DFT (PBE) predicts that a 2D sheet of niobium(IV) sulfide has a mean nearest-neighbour (NN) spacing of 2.483 angstrom, a vertical distance between the top and bottom atoms of 3.077 angstrom, a lattice parameter along the a axis of 3.375 angstrom and a mean Nb-site bond distance (CN = 6) of 2.483 angstrom. DFT (PBE) gives copper indium oxide (P4mm) an average volume per atom of 13.2 Å³ per atom. Measurements on CuInO2 (R-3m) find a volume of 13.60 Å³/atom (diffraction). GW (G0W0 from PBE) predicts that chalcopyrite magnesium silicon diphosphide (I-42d) (uniaxial [001] strain of +1.6%) has a calculated min. direct gap of 2.041 eV. When unstrained MgSiP2 (I-42d) is measured, the band gap is 2.2 eV. HSE06@PBE gives a sheet of Al2SeS (+3% biaxial strain in its plane) a calculated band gap Eg of 2.68 eV. revPBE+D3 gives β-Sn3N4 (P63/m) a calculated band gap Eg of 0.29 eV. As measured, Sn3N4 (Fd-3m) has a band gap of 1.6 eV (powder, soft X-ray absorption and emission spectroscopy). PBE0 predicts that MgCdZnO3 (P3m1) has a calculated band gap Eg of 2.70 eV. non-SCC DFTB (tight binding) predicts that 4H-carborundum (+1% (0001) biaxial strain) has an E_strain of 3.321 meV/atom and an average in-plane stress (σxx + σyy)/2 (tensile > 0) of 4.836 GPa. DFT (PBEsol) gives ordered In0.5Ga0.5Te (R-3m) a near-Fermi-level density of states (DOS, window half-width ≈ 0.2 eV) of 0.418 states/eV per atom, a Fermi velocity averaged over the Fermi surface of 9.363 10⁵ m/s, a direction-averaged Drude plasma frequency of 6.602 eV, an intraband plasma frequency ωp (E ∥ ab) of 6.677 eV, an intraband plasma energy for polarisation parallel to the c axis of 6.450 eV and a (ρλ)_avg over directions of 12.08 10⁻¹⁶ Ω m². GW (G0W0 from LDA) predicts that CsCl-type CsI (Pm-3m) (-2.4% biaxial strain in the (110) plane) has a calculated band gap Eg of 5.49 eV. When unstrained CsI (B2 (CsCl-type), Pm-3m) is measured, the band gap is 6.3 eV. PET-OMAD-S (machine-learned potential) predicts that ordered TiSi0.5Ge0.5 (Immm) has an incompressibility of 127 GPa. DFT (PBEsol) gives tetrataenite (NiFe) a near-Fermi-level density of states (DOS, window half-width ≈ 0.2 eV) of 0.645 states/eV per atom, a Fermi velocity averaged over the Fermi surface of 4.547 10⁵ m/s, a near-EF spin polarization of -31.27 % and a largest on-site spin moment of 2.535 μ_B. In the lab, NiFe (alloy, Fm-3m) shows an ordered moment of 2.6 μB (for Fe, neutron diffuse scattering). PBE+D3(BJ) gives Mo3ReS8 (P-6m2) (-3.6% (0001) biaxial strain, out-of-plane dimension fixed) a near-Fermi-level density of states (DOS, window half-width ≈ 0.4 eV) of 0.203 states/eV per atom, an E_strain of 35.55 meV/atom and an average in-plane stress (σxx + σyy)/2 (tensile > 0) of -10.18 GPa. MACE-MPA-0 (machine-learned potential) gives YScAlN3 (Pm) an incompressibility of 156 GPa. DFT (r2SCAN) gives Hf3ZrN2 (Amm2) a near-Fermi-level density of states (DOS, window half-width ≈ 0.4 eV) of 0.397 states/eV per atom. WC gives MoFe2Al (Fm-3m) (remark: not the ground state) a net magnetic moment μ of 0.19 μB/atom. PET-OMat-S (machine-learned potential) gives Na5Cl4Br (R-3m) (-2.25% biaxial strain in the (0001) plane) an average volume per atom of 23.3 Å³ per atom. DFT (PBEsol) predicts that γ-Ge3N4 (Fd-3m) (remark: doubtful) has an elastic stiffness constant C12 of 162.4 GPa. rev-vdW-DF2 gives TaMoS3Se (P3m1) an average volume per atom of 19.3 Å³ per atom. DFT (PBE) predicts that GaAlO3 (R-3) (uniaxial [11-20] strain of -2%) has an E_strain of 3.730 meV/atom and a σ (uniaxial, tension positive) of -6.342 GPa. CHGNet 0.3.0 (machine-learned potential) predicts that FeAl (Pm-3m) (+1.2% biaxial strain in the (001) plane) has a softest optical mode frequency at q = 0 (negative if unstable) of 246.4 1/cm. SevenNet-l3i5+D3(BJ) (machine-learned potential) gives HfGeSi4N8 (Pm) (remark: without LO-TO splitting) a highest phonon wavenumber at q = 0 (without LO–TO splitting) of 1029 1/cm. DFT (r2SCAN) gives In5Al2N7 (C2) (+1.6% biaxial strain in the (001) plane) a calculated band gap Eg of 0.82 eV. DFT (r2SCAN) gives PbSiGe2 (P-4m2) (remark: doubtful: it includes the strain energy of another functional's geometry) a heat of formation of 0.22 eV atom⁻¹. DFT (PBE) predicts that GaAlNSb (R3m) has a near-Fermi-level density of states (DOS, window half-width ≈ 0.2 eV) of 0.304 states/eV per atom and a Fermi velocity averaged over the Fermi surface of 5.212 10⁵ m/s. DFT (PBEsol) gives ordered Mg0.4Zn0.6O (R3m) a directionally averaged hole effective mass (harmonic mean) of 0.792 m_e. DFT (r2SCAN) gives Zr2PtNiSn2 (R3m) (-1.5% uniaxial strain along [1-100]) a directionally averaged hole effective mass (harmonic mean) of 0.531 m_e. DFT (PBEsol) gives ZrV3Si2Ge2 (Pm) (on the lattice of ZrTi3Si2Ge2) a mean nearest-neighbour (NN) spacing of 2.529 angstrom and a mean V-site bond distance (CN = 7) of 2.651 angstrom. DFT (PBE) predicts that MgFeO2 (Pmmm) (remark: doubtful) has a near-Fermi-level density of states (DOS, window half-width ≈ 0.4 eV) of 0.621 states/eV per atom. DFT (PBE) predicts that a 2D sheet of indium monoiodide has a lattice parameter along the a axis of 4.941 angstrom, a mean nearest-neighbour (NN) spacing of 3.239 angstrom and a vertical distance between the top and bottom atoms of 3.444 angstrom. PBE+U gives Gd2Ru3Sn9 (Cmcm) a net magnetic moment μ of 1.09 μB/atom. DFT-LDA gives CaTaNb2O6 (Amm2) (on the lattice of SrTaNb2O6) a near-Fermi-level density of states (DOS, window half-width ≈ 0.2 eV) of 0.301 states/eV per atom. DFT-LDA gives HfGe2SiO8 (Cmm2) an average volume per atom of 9.7 Å³ per atom.